{"compound": "orthorhombic WNbSi4", "space_group": "Amm2", "method": "PBEsol", "density of states within about 0.2 eV of the Fermi level [states/eV per atom]": 0.594}
{"compound": "trigonal Co2PBr", "space_group": "P3m1", "method": "LDA", "remark": "doubtful", "density of states within about 0.2 eV of the Fermi level [states/eV per atom]": 0.579, "spin polarisation near the Fermi level [%]": -29.37}
{"compound": "TiSi2NbC4", "space_group": "P3m1", "system": "-1.6% biaxial strain in the (0001) plane", "method": "PBE", "density of states within about 0.2 eV of the Fermi level [states/eV per atom]": 0.320}
{"compound": "β-WB", "space_group": "Cmcm", "system": "-1.5% uniaxial strain along [001]", "method": "r²SCAN", "density of states within about 0.2 eV of the Fermi level [states/eV per atom]": 0.386, "mean Fermi velocity [10⁵ m/s]": 6.944, "energy relative to the unstrained cell [meV/atom]": 3.320, "uniaxial stress, positive in tension [GPa]": -6.557}
{"compound": "orthorhombic IrVSi2", "space_group": "Pmc21", "system": "at the lattice parameters of TiIrSi2", "method": "PBEsol", "density of states within about 0.2 eV of the Fermi level [states/eV per atom]": 0.601}
{"compound": "orthorhombic AuLa", "space_group": "Cmcm", "system": "(001)-plane biaxial strain: +1%", "method": "vdW-DF2", "density of states within about 0.2 eV of the Fermi level [states/eV per atom]": 0.918, "mean Fermi velocity [10⁵ m/s]": 4.080, "energy relative to the unstrained cell [meV/atom]": 1.364, "mean in-plane stress, positive in tension [GPa]": 0.646}
{"compound": "AlCu", "space_group": "Pm-3m", "system": "at 8 GPa", "method": "r²SCAN", "density of states within about 0.2 eV of the Fermi level [states/eV per atom]": 0.267}
{"compound": "PtNi3Ga4", "space_group": "R3", "method": "LDA", "density of states within about 0.2 eV of the Fermi level [states/eV per atom]": 0.325}
{"compound": "trigonal Mo2WZrN4", "space_group": "P-3m1", "system": "(0001)-plane biaxial strain: -2.4%", "method": "PBE", "density of states within about 0.2 eV of the Fermi level [states/eV per atom]": 0.375, "energy relative to the unstrained cell [meV/atom]": 25.96, "mean in-plane stress, positive in tension [GPa]": -16.25}
{"compound": "orthorhombic NbTiSi4", "space_group": "Amm2", "method": "PBEsol+SOC", "density of states within about 0.2 eV of the Fermi level [states/eV per atom]": 0.441}
{"compound": "cubic BiCsO3", "space_group": "Pm-3m", "system": "[001] axis strained uniaxially by -0.8%", "method": "revPBE+D3(BJ)", "remark": "doubtful", "density of states within about 0.2 eV of the Fermi level [states/eV per atom]": 0.564}
{"compound": "tetragonal ZnSiSb2", "space_group": "P4/mmm", "method": "PBE+SOC", "remark": "doubtful", "density of states within about 0.2 eV of the Fermi level [states/eV per atom]": 0.459}
{"compound": "hexagonal PbV6Ge", "space_group": "P-6m2", "method": "rSCAN", "density of states within about 0.2 eV of the Fermi level [states/eV per atom]": 1.112}
{"compound": "B2 NiSi", "space_group": "Pm-3m", "method": "PBEsol", "density of states within about 0.2 eV of the Fermi level [states/eV per atom]": 0.283, "mean Fermi velocity [10⁵ m/s]": 6.971}
{"compound": "orthorhombic V2NbSi6", "space_group": "C222", "method": "PBE", "density of states within about 0.2 eV of the Fermi level [states/eV per atom]": 0.482}
{"compound": "tetragonal Cu4LiPAs2", "space_group": "P4/mmm", "method": "PBEsol", "density of states within about 0.2 eV of the Fermi level [states/eV per atom]": 0.509}
{"compound": "trigonal Pt2SSe2Te", "space_group": "P3m1", "method": "PBE+D3(BJ)", "density of states within about 0.2 eV of the Fermi level [states/eV per atom]": 0.538}
{"compound": "monoclinic ZnPtZr4", "space_group": "C2/m", "system": "(001)-plane biaxial strain: +2%", "method": "PBE", "density of states within about 0.2 eV of the Fermi level [states/eV per atom]": 0.751}
{"compound": "hexagonal PdTiGe", "space_group": "P-62m", "system": "ε_biax = -3% in the (0001) plane, all other strains zero", "method": "PBEsol", "density of states within about 0.2 eV of the Fermi level [states/eV per atom]": 0.498, "energy relative to the unstrained cell [meV/atom]": 35.58, "mean in-plane stress, positive in tension [GPa]": -13.42}
{"compound": "CuAl2-type AuPb2", "method": "r²SCAN", "density of states within about 0.2 eV of the Fermi level [states/eV per atom]": 0.371}
{"compound": "hexagonal ordered Zr0.5Ti0.5Ge", "space_group": "P-6m2", "system": "initial structure: P-6m2", "method": "r²SCAN", "density of states within about 0.2 eV of the Fermi level [states/eV per atom]": 0.210, "mean Fermi velocity [10⁵ m/s]": 3.943}
{"compound": "hexagonal SnSeTe", "space_group": "P63mc", "method": "LAK", "density of states within about 0.2 eV of the Fermi level [states/eV per atom]": 0.502}
{"compound": "cubic ordered Ba0.75Ca0.25", "space_group": "Pm-3m", "method": "LDA", "remark": "doubtful", "density of states within about 0.2 eV of the Fermi level [states/eV per atom]": 1.867, "mean Fermi velocity [10⁵ m/s]": 1.889}
{"compound": "trigonal Mo3WTaAs5", "space_group": "P3m1", "system": "at the lattice parameters of TaWMo3P5", "method": "LDA", "density of states within about 0.2 eV of the Fermi level [states/eV per atom]": 0.390}
{"compound": "trigonal Nb2W", "space_group": "P-3m1", "system": "(0001)-plane biaxial strain: +1%", "method": "r²SCAN", "density of states within about 0.2 eV of the Fermi level [states/eV per atom]": 0.883, "energy relative to the unstrained cell [meV/atom]": 1.444, "mean in-plane stress, positive in tension [GPa]": 1.555}
{"compound": "rhombohedral CoFe", "space_group": "R-3m", "system": "at the lattice parameters of IrCo", "method": "LDA (VWN)", "density of states within about 0.2 eV of the Fermi level [states/eV per atom]": 1.253, "mean Fermi velocity [10⁵ m/s]": 2.677, "spin polarisation near the Fermi level [%]": -71.58, "largest spin moment on one atom [μB]": 2.614, "lab value": "unstrained Fe0.5Co0.5 (B2, Pm-3m): ordered moment = 3 μB (for Fe, ordered alloy, approximate value, polarised neutron diffraction)"}
{"compound": "orthorhombic TiHfCuP3", "space_group": "Pmm2", "method": "LDA", "density of states within about 0.2 eV of the Fermi level [states/eV per atom]": 0.416}
{"compound": "orthorhombic Ti2TaHfSi4", "space_group": "Pmmm", "method": "r²SCAN", "density of states within about 0.2 eV of the Fermi level [states/eV per atom]": 0.511}
{"compound": "VAl", "space_group": "P-6m2", "system": "+1.5% biaxial strain in the (0001) plane", "method": "r²SCAN", "density of states within about 0.2 eV of the Fermi level [states/eV per atom]": 0.584, "mean Fermi velocity [10⁵ m/s]": 3.932}
{"compound": "infinite-layer CuCaO2", "method": "r²SCAN", "density of states within about 0.2 eV of the Fermi level [states/eV per atom]": 0.170, "mean Fermi velocity [10⁵ m/s]": 6.891}
{"compound": "orthorhombic Ta2LiNaS6", "space_group": "Cmmm", "method": "r²SCAN", "density of states within about 0.2 eV of the Fermi level [states/eV per atom]": 0.152}
{"compound": "Co", "space_group": "Fm-3m", "method": "PBE", "density of states within about 0.2 eV of the Fermi level [states/eV per atom]": 1.192, "mean Fermi velocity [10⁵ m/s]": 3.674, "spin polarisation near the Fermi level [%]": -74.48, "shear modulus (Hill average) [GPa]": 101.7, "Young's modulus (Hill average) [GPa]": 263.4, "elastic constant C11 [GPa]": 293.3, "lab value": "Young's modulus = 199.7 GPa (β (fcc), 298 K), C11 = 225 GPa (298 K); Co (P63/mmc): shear modulus = 78.5 GPa (298 K)"}